CuHg₂GaSe₄ (C2)
functional: HSE06 hybrid DFT
calculated band gap: 0.47 eV

Ba₂HfSe₄ (P2₁/m)
functional: r²SCANh
calculated band gap: 3.10 eV

TiVFeCo (F-43m), +0.8% biaxial strain in the (001) plane
functional: PBEsol+DMFT
calculated band gap: 0.00 eV

K₂Na₃Br₅ (C2/m)
functional: mTASK
calculated band gap: 8.73 eV

C₁₅H₁₀O₂ (P-1)
functional: DD-r²SCANH
calculated band gap: 3.51 eV

Na₂AgTlF₆ (R3)
functional: HSE06 hybrid DFT
calculated band gap: 2.96 eV

Cr₃C (Pnma)
functional: GGA-PBEsol
calculated band gap: 0.00 eV

Ag₃Cd₂BiO₆ (C2/m)
functional: AM05
calculated band gap: 0.00 eV

HfGeSi₂O₈ (P3), (0001) biaxial strain, ε = +0.8%
functional: vdW-DF
calculated band gap: 4.68 eV

Gd3S2F4 (I4/mmm)
functional: r2SCAN meta-GGA
calculated band gap: 0.00 eV

In3Al2Sb2As3 (Imm2), +3% biaxial strain in the (010) plane, other dimensions held
functional: HSE06 hybrid DFT
calculated band gap: 0.37 eV

CuInSeS (Cc), P1 site ordering, fraction of unlike pairs = 67%
functional: mBEEF
calculated band gap: 0.35 eV
observed: CuInSeS (alloy, I-42d): band gap = 1.2 eV

WAu₃ (Pmmn), under uniaxial strain of +0.75% in the [010] direction
functional: HSE06 hybrid DFT
calculated band gap: 0.00 eV

TaTi4S6Se4 (P3m1)
functional: LAK
calculated band gap: 0.00 eV

Li₂SrSnSe₄ (I-42m)
functional: B3PW91
calculated band gap: 3.03 eV

Sr₄Al₆O₁₂Te sodalite
functional: GGA-PBEsol
calculated band gap: 2.74 eV

Ag2CuAsSe4 (Ama2)
functional: HSE06 hybrid DFT
calculated band gap: 0.00 eV

MnFe₈Pt₂Pd (Amm2), +4.5% shear, axes [001] and [010]
functional: GGA-PBEsol
remark: not the ground state
calculated band gap: 0.00 eV

MnFeCo₃PtNi₂ (P2/m), +3.6% biaxial strain parallel to (001), zero out-of-plane strain
functional: HSE12
calculated band gap: 0.00 eV

Ge7Si4C3 (R3m), +1.6% biaxial strain in the (0001) plane
functional: r2SCAN meta-GGA
calculated band gap: 0.00 eV

beta-Zn2V2O7 (C2/m), -4.5% biaxial strain in the (001) plane, other dimensions held
functional: HSEsol
calculated band gap: 3.62 eV

Co₅Pd₃ (R3m), FM
functional: DFT-LDA
calculated band gap: 0.00 eV

BaHfBi₂O₈ (C2/m)
functional: HSE06 hybrid DFT
calculated band gap: 2.18 eV

RuP (Immm)
functional: HSE06 hybrid DFT
calculated band gap: 0.00 eV

TiMo3Se2Te6 (P3m1), -0.5% biaxial strain in the (0001) plane
functional: DFT-LDA
calculated band gap: 0.00 eV

TaTi₂Se₄Te₂ (P3m1), (0001) biaxial strain, ε = -2%
functional: rev-vdW-DF2
calculated band gap: 0.00 eV

Ge4SeTe3 (Cm)
functional: HSE06 hybrid DFT
calculated band gap: 0.82 eV

GeSnO₄ (C2)
functional: GW (G0W0 from PBE)
calculated band gap: 4.90 eV

Ga4P3As (I-42m)
functional: HSE06 hybrid DFT
calculated band gap: 2.11 eV
observed: GaP0.75As0.25 (alloy, F-43m): band gap = 2.12 eV (300 K, indirect, single-crystal epitaxial film, optical measurement)

hcp Al (P6₃/mmc), under uniaxial strain of +0.8% in the [0001] direction
functional: HSE12s
calculated band gap: 0.00 eV
observed: unstrained Al (Fm-3m): band gap = 0 eV (a metal, no gap)

GaBP₂ (P3m1)
functional: HSE03
calculated band gap: 0.61 eV

Nb₃Mn₂Ag (P4/mmm)
functional: rev-vdW-DF2
calculated band gap: 0.00 eV